DFT results

Within r2SCAN+rVV10, C16H38Br2N2O2 (P-1) is found to have a band gap pressure coefficient of 250 meV/GPa, a calculated volumetric deformation potential of the energy gap of -3.30 eV, a calculated volume deformation potential of the minimum direct band gap of -3.88 eV and a bulk modulus −V(∂P/∂V) of 13.2 GPa.
Na2Yb(CO3)2F (C2/c) was studied in DFT-r2SCAN, where its band gap pressure coefficient equals 8.7 meV/GPa, its calculated volumetric deformation potential of the energy gap equals -0.36 eV, its calculated volume deformation potential of the minimum direct band gap equals -0.34 eV, its d ln μ/d ln V of the magnetic moment μ equals 0.01 and its bulk modulus −V(∂P/∂V) equals 41.8 GPa.
Within DFT-r2SCAN, La4Ir6O19 (I23) is found to have a band gap pressure coefficient of -10.5 meV/GPa, a calculated volumetric deformation potential of the energy gap of 1.44 eV, a calculated volume deformation potential of the minimum direct band gap of 2.23 eV, a d ln μ/d ln V of the magnetic moment μ of 0.34 and a bulk modulus −V(∂P/∂V) of 137 GPa.
hexagonal Tb2O3 was studied in DFT-r2SCAN (remark: 4f levels left out), where its band gap pressure coefficient equals 12.1 meV/GPa, its calculated volumetric deformation potential of the energy gap equals -1.81 eV and its bulk modulus −V(∂P/∂V) equals 149 GPa. Measurements on Tb2O3 (C-type cubic bixbyite, Ia-3) find a bulk modulus of 148 GPa (powder, 300 K, high-pressure XRD).